{"compound": "trigonal ZrSnSSe3", "space_group": "P3m1", "method": "vdW-DF-cx", "theoretical min. direct gap [eV]": 0.843}
{"compound": "GeF4", "space_group": "I4/mmm", "system": "at 2 GPa", "method": "HSE06@PBE", "theoretical band gap E_g [eV]": 6.25}
{"compound": "orthorhombic Nb2WMoS8", "space_group": "Pmm2", "method": "revTPSS", "remark": "doubtful: it includes the strain energy of another functional's geometry", "formation energy [eV atom⁻¹]": -0.96}
{"compound": "hexagonal GaKO2", "space_group": "P6_3/mmc", "method": "SevenNet-0 (machine-learned potential)", "formation energy [eV atom⁻¹]": -1.43}
{"compound": "SiGe", "space_group": "P63/mmc", "system": "-1.2% uniaxial strain along [11-20]", "method": "GFN1-xTB (tight binding)", "remark": "doubtful: the gap is so narrow that the bands may be crossed or inverted", "theoretical min. direct gap [eV]": 0.943}
{"compound": "tetragonal Ba2SrCaTi4O12", "space_group": "I4/mmm", "system": "(110) plane strained biaxially by +2%", "method": "DFT-LDA", "mean in-plane normal stress in the tension-positive convention [GPa]": 6.913}
{"compound": "rhombohedral ScSbSe3", "space_group": "R3m", "method": "hybrid DFT (HSE06)", "theoretical min. direct gap [eV]": 1.099}
{"compound": "NaScSTe", "space_group": "P2/m", "system": "Pm order with 67% unlike pairs", "method": "DFT (PBE)", "theoretical density [g cm⁻³]": 4.094, "mean nearest-neighbour distance [angstrom]": 2.730}
{"compound": "trigonal Zr4S3SeTe4", "space_group": "P3m1", "method": "DFT (PBE)", "DOS within ~0.4 eV of E_F [states/eV per atom]": 0.230}
{"compound": "WMoS4", "space_group": "P-6m2", "system": "+2% biaxial strain in the (0001) plane, other dimensions held", "method": "GFN1-xTB (tight binding)", "remark": "doubtful: it relaxed to a cell whose proportions differ from the given one's by over 8%", "strain energy E_s [meV per atom]": 9.061, "mean in-plane normal stress in the tension-positive convention [GPa]": 4.035}
{"compound": "orthorhombic TaNbSe5", "space_group": "Pmn2_1", "method": "DFT (PBE)", "reciprocal of the direction-averaged inverse hole effective mass [m₀]": 0.640}
{"compound": "trigonal AgBaGaF6", "space_group": "P312", "method": "DFT (PBE)", "theoretical density [g cm⁻³]": 4.450, "mean nearest-neighbour distance [angstrom]": 2.075, "unit-cell parameter a [angstrom]": 5.880, "length of lattice vector c [angstrom]": 5.345, "Ag-site bond length averaged over the 6 nearest neighbours [angstrom]": 2.459}
{"compound": "orthorhombic TiTaMo", "space_group": "Imma", "system": "strained +5.4% in shear between [100] and [001]", "method": "EAM (force field)", "strain energy E_s [meV per atom]": 13.35, "shear stress [GPa]": 4.465}
{"compound": "hexagonal CrNbS4", "space_group": "P-6m2", "method": "rVV10", "remark": "doubtful", "compression modulus [GPa]": 53}
{"compound": "hexagonal Na4SrCS", "space_group": "P-6m2", "method": "DFT (r2SCAN)", "remark": "doubtful", "DOS within ~0.2 eV of E_F [states/eV per atom]": 0.139}
{"compound": "rhombohedral Mg2CdZn3O6", "space_group": "R3", "method": "DFT (PBEsol)", "minimum optical phonon frequency ω_min at the Γ point (imaginary modes negative) [1/cm]": 77.92}
{"compound": "trigonal HfTiSO", "space_group": "P3m1", "system": "in the unit cell of HfZrSO", "method": "DFT (PBEsol)", "minimum optical phonon frequency ω_min at the Γ point (imaginary modes negative) [1/cm]": 134.0}
{"compound": "rhombohedral Cs2FBr", "space_group": "R-3m", "method": "vdW-DF-cx", "mean atomic volume [A^3/atom]": 34.9}
{"compound": "GaSc4N5", "space_group": "I4/m", "method": "PET-OMat-S (machine-learned potential)", "formation energy [eV atom⁻¹]": -1.55}
{"compound": "Mg2HfPbO6", "space_group": "Amm2", "method": "GW (G₀W₀@PBE)", "theoretical min. direct gap [eV]": 2.132}
{"compound": "Pb3Zr2O7", "space_group": "I4/mmm", "system": "at 12 GPa", "method": "DFT (r2SCAN)", "reciprocal of the direction-averaged inverse hole effective mass [m₀]": 0.516}
{"compound": "spinel mercury thiochromite", "method": "LAK", "mean atomic volume [A^3/atom]": 20.4}
{"compound": "orthorhombic TiMo3", "space_group": "Cmmm", "method": "DFT (PBE)", "DOS within ~0.2 eV of E_F [states/eV per atom]": 0.890, "⟨v_F⟩ [10⁵ m/s]": 4.422}
{"compound": "rhombohedral Li3Fe3PdO8", "space_group": "R-3m", "system": "(0001) plane strained biaxially by +1.6%", "method": "AM05+U", "maximum local spin moment [μ_B]": 4.274}
{"compound": "SnPtSe4", "system": "sheet, -1.2% uniaxial strain in its plane, at right angles to a shortest lattice vector", "method": "PBE0@PBE", "theoretical min. direct gap [eV]": 2.538}
{"compound": "RhAl3", "space_group": "P4/mmm", "method": "PET-OMat-S (machine-learned potential)", "remark": "without LO-TO splitting", "highest optical phonon frequency at Γ [1/cm]": 302}
{"compound": "tetragonal InSnTe2", "space_group": "P4/mmm", "system": "(001) plane strained biaxially by -1%", "method": "DFT (r2SCAN)", "mean atomic volume [A^3/atom]": 31.1}
{"compound": "Pb2SSe", "space_group": "C2/c", "method": "PBEsol0", "theoretical band gap E_g [eV]": 1.22, "experiment": "PbS0.5Se0.5 (alloy, Fm-3m): band gap = 0.33 eV (300 K)"}
{"compound": "rhombohedral KScSTe", "space_group": "R3m", "method": "PET-OMat-S (machine-learned potential)", "minimum optical phonon frequency ω_min at the Γ point (imaginary modes negative) [1/cm]": 93.68}
{"compound": "rhombohedral silver indium ditelluride", "space_group": "R-3m", "method": "r2SCAN+D4", "formation energy [eV atom⁻¹]": -0.27, "experiment": "AgInTe2 (I-42d): formation enthalpy = -115 kJ/mol (at 298 K, by electromotive force measurements)"}
{"compound": "trigonal ordered Ga0.5Al0.5P", "space_group": "P3m1", "method": "DFT (PBE)", "mean atomic volume [A^3/atom]": 20.9}
{"compound": "orthorhombic Co2NiAg2CuAl6", "space_group": "Pmm2", "method": "DFT (PBEsol)", "theoretical density [g cm⁻³]": 6.505, "mean nearest-neighbour distance [angstrom]": 2.492, "unit-cell parameter a [angstrom]": 2.944, "b-axis length [angstrom]": 4.220, "length of lattice vector c [angstrom]": 12.69, "Ag-site bond length averaged over the 14 nearest neighbours [angstrom]": 2.778}